First-principles data

r2SCANh gives Pb₂PtO₄ (space group Pbam, #55) a computed direct band gap of 1.62 eV, a calculated density of 9.69 g/cm3 and a signed distance to the hull of all other phases (positive above) of -16 meV per atom.
In experiments on BaCuScS3 (Cmcm), the optical gap is 2.06 eV (at an unstated temperature, by diffuse reflectance, on a powder). DFT-HSE06 gives BaCuScS₃ (space group Cmcm, #63) a computed direct band gap of 1.99 eV.
DFT-r2SCAN predicts that SrCa₂(PO₄)₂ (space group R3̄m, #166) has a computed direct band gap of 6.13 eV.
When Sr3Al2O6 (Pa-3) is measured, the band gap is 6.3 eV. DFT-r2SCAN gives Sr3Al2O6 (space group I4/mmm) a computed direct band gap of 2.78 eV.
DFT-HSE06 predicts that BeCdGe₂As₄ (space group I4̄, #82) has a computed direct band gap of 1.11 eV and a computed energy gap including spin-orbit interaction of 0.90 eV.
DFT-HSE06 gives Mn2ScO6 (space group P42/mnm) a computed direct band gap of 0.27 eV.
r2SCANh gives TiTaSbO₆ (space group Cc, #9) a computed direct band gap of 3.56 eV, a computed energy gap including spin-orbit interaction of 3.53 eV, a calculated density of 6.74 g/cm3 and a signed distance to the hull of all other phases (positive above) of 9 meV per atom.
DFT-HSE06 gives LaTa₃O₉ (space group P2₁/m, #11) a computed direct band gap of 5.30 eV, a calculated density of 7.12 g/cm3 and a signed distance to the hull of all other phases (positive above) of 152 meV per atom.